Simulation summary

PBE gives ZnAl (R-3m) (+3% biaxial strain in the (0001) plane, other dimensions held) an average nearest-neighbor distance ⟨d_NN⟩ of 2.805 Å, a smallest first-neighbour distance of zinc of 2.805 Å and a maximum first-shell bond length around zinc of 2.958 Å.
EAM (force field) gives Pt₄Au₃ (#160) (under uniaxial strain of +2% in the [0001] direction) a strain energy E_s of 2.935 meV per atom and a uniaxial stress (tension positive) of 2.738 GPa.
Experiment gives AgHgAsS3 (Cc) an optical gap of 1.9 eV (at an unstated temperature). PBE0@PBE gives AgHgAsS₃ (#9) a theoretical E_g of 2.71 eV.
PBE gives Si6C5Ge (Cm) (at 4 GPa) an atomic volume of 11.7 Å³/atom.
PET-MAD-S 1.6 (machine-learned potential) gives Cs₂LiInI₆ (#123) a formation energy from the elements of -1.36 eV/atom.
Experimentally, unstrained BaTiO3 (P4mm) has a volume of 12.81 Å³/atom (298 K, diffraction). PET-OMAD-S (machine-learned potential) gives tetragonal BaTiO₃ (#99) (+1.2% equibiaxial strain in (110)) an atomic volume of 13.0 Å³/atom.
HSE06@PBE gives HfC (#186) (P63mc (form 2) before relaxation) a theoretical min. direct gap of 1.421 eV.
PBEsol gives Ba₂VNbO₆ (#123) (under uniaxial strain of +1.5% in the [001] direction, other dimensions fixed) an average nearest-neighbor distance ⟨d_NN⟩ of 2.161 Å, a smallest first-neighbour distance of vanadium of 2.009 Å and a maximum first-shell bond length around vanadium of 2.069 Å.
PBE0@PBE predicts that RbO₄Cl (#63) has a theoretical E_g of 8.30 eV.
PBEsol predicts that ZrNiCu (P-62m) (+1.5% uniaxial strain along [1-100]) (remark: doubtful) has a uniaxial stress (tension positive) of 1.524 GPa.
r2SCAN+D3(BJ) gives WMo₃S₈ (#44) (under uniaxial strain of -3% in the [001] direction, other dimensions fixed) an average nearest-neighbor distance ⟨d_NN⟩ of 2.377 Å, a smallest first-neighbour distance of molybdenum of 2.376 Å and a maximum first-shell bond length around molybdenum of 2.398 Å.
TPSS gives SmLuCl₆ (#174) a magnetic moment of 0.62 μ_B/atom.
HSE06@PBE predicts that a 2D sheet of InS (+1.5% in-plane uniaxial strain perpendicular to the shortest lattice vector) has an electron affinity (EA) of 4.17 eV.
LDA predicts that MgBi₂SnO₆ (#8) (keeping the MnBi₂SnO₆ lattice) has a theoretical E_g of 2.15 eV.
PBE predicts that In₂GaAlO₆ (#146) (under uniaxial strain of +2.4% in the [1-100] direction, other dimensions fixed) has an average nearest-neighbor distance ⟨d_NN⟩ of 1.985 Å, a smallest first-neighbour distance of aluminum of 1.905 Å and a maximum first-shell bond length around aluminum of 2.062 Å.
PBEsol gives MnNbAs₂ (#164) (-2% equibiaxial strain in (0001)) a density of states N(E) averaged over approximately E_F ± 0.2 eV of 0.535 states/eV per atom, a Fermi velocity averaged over the Fermi surface of 2.971 10⁵ m/s, a degree of spin polarisation around E_F of -14.49 %, a maximum local spin moment of 2.117 μB, a strain energy E_s of 5.880 meV per atom and an average of the two in-plane principal stresses (tension taken as positive) of -2.958 GPa.
MACE-MPA-0 (machine-learned potential) predicts that CaLaAl₂O₆ (#225) has a softest optical mode frequency at q = 0 (negative if unstable) of -82.38 cm⁻¹.
MACE-MPA-0 (machine-learned potential) gives Y₂InPb₅ (#139) (remark: without LO-TO splitting) a highest optical phonon frequency at Γ of 117 cm⁻¹.
PBEsol gives BaGa₂ (#129) a formation energy from the elements of -0.49 eV/atom.
PBEsol predicts that LiBO₂ (#122) (under uniaxial strain of -1% in the [001] direction) has a softest optical mode frequency at q = 0 (negative if unstable) of 297.7 cm⁻¹, an average high-frequency dielectric constant of 2.971, an isotropically averaged refractive index n(λ → ∞) of 1.724 and a birefringence (n_e − n_o) of 0.018.
Experiment gives unstrained NiBr2 (R-3m) a volume of 24.21 Å³/atom (diffraction). PBE+D3(BJ) gives NiBr₂ (#166) (+1.6% equibiaxial strain in (0001)) an atomic volume of 23.6 Å³/atom.
PBEsol predicts that Ba₂FeNbO₆ (#123) (-1% equibiaxial strain in (110)) (remark: not the ground state) has a theoretical E_g of 0.00 eV.
PBEsol predicts that TaVMoO₈ (#8) has a theoretical min. direct gap of 1.503 eV.
PET-OMat-S+D3(BJ) (machine-learned potential) predicts that Cd₄Se₃Te (#156) (under uniaxial strain of +3% in the [0001] direction) has a softest optical mode frequency at q = 0 (negative if unstable) of 24.95 cm⁻¹.